Computed values

antifluorite Na2Se in Fm-3m, +3% uniaxial strain along [001], other dimensions held by GGA-PBEsol => energy relative to the unstrained cell 3.030 meV/atom, uniaxial stress, positive in tension 1.336 GPa
orthorhombic B₃NP₂ in Imm2 by GGA-PBEsol => formation energy -0.4 eV/atom
YAuSn in P63mc, on the lattice of YAuGe by r²SCAN => computed band gap 0.0 eV
zinc-blende InP in F4̄3m, at 6 gigapascals by GW (G0W0@LDA) => computed band gap 1.7 eV; vs expt.: InP (F-43m) at ambient pressure: band gap 1.35 eV (300 K)
perovskite KMgF3 in Pm-3m by GGA-PBEsol => shear modulus (Hill average) 47.90 GPa, Young's modulus (Hill average) 118.4 GPa, elastic constant C11 141.8 GPa, elastic constant C12 41.00 GPa, elastic constant C44 46.31 GPa; vs expt.: shear modulus 47 GPa (cubic perovskite), C11 138.5 GPa (298 K, ultrasonic pulse superposition), C12 43.6 GPa, C44 50 GPa (298 K, ultrasonic pulse superposition)
B2 AuZn in Pm-3m, at 20 GPa by r²SCAN (remark: without LO-TO splitting) => highest zone-center phonon frequency 187 cm-1
orthorhombic B₂NP in Pmc2₁ by PET-OMat-S (machine-learned potential) => bulk modulus 223 GPa
TiCu2Al in Fm-3m, at 4 GPa by PET-OMAD-S (machine-learned potential) (remark: without LO-TO splitting) => highest zone-center phonon frequency 297 cm-1